Simulation summary

crystal, space group, system, functional, remark, result, lab value
Al₄RhLaSi₂, No. 123, "Sn_Al, 1 out of 16", SOGGA11, -, density of electronic states g(E) within roughly 0.4 eV on either side of the Fermi level 0.311 states/eV per atom, -
cupric oxide, No. 131, -, r²SCAN, -, lattice parameter a 2.894 Å; cell parameter along the c axis 5.124 Å, -
ZnCdSSe, No. 31, "(110) surface, d_slab = 14.0 Å", r2SCAN+SOC, -, theoretical minimum direct band gap 1.905 eV, "Cd0.5Zn0.5S0.5Se0.5 (wurtzite, P63mc): band gap 2.43 eV (film, 300 K, optical transmission)"
Au₄La, No. 139, "(001) surface, d_slab = 4.8 Å", r2SCAN+SOC, -, specific surface energy 0.9 J m⁻², -
BeSnSb2, I-42d, "(110) surface, 19.2 Å film", v2-sregTM, -, E_vac − E_CBM 4.6 eV, -
NiMnYGe₂, No. 119, -, LDA, doubtful: it includes the strain energy of another functional's geometry, enthalpy of formation -0.5 eV per atom, -
SnGa₆Ag, No. 123, "neutral V_Ga (next to 2 Ag, 8 Ga and 2 Sn), supercell of 32 atoms", vdW-DF2, -, density of electronic states g(E) within roughly 0.4 eV on either side of the Fermi level 0.431 states/eV per atom, -
CuTiZr, -, "(110) surface slab, film thickness ~9 Å", r²SCAN, -, WF 3.9 eV, -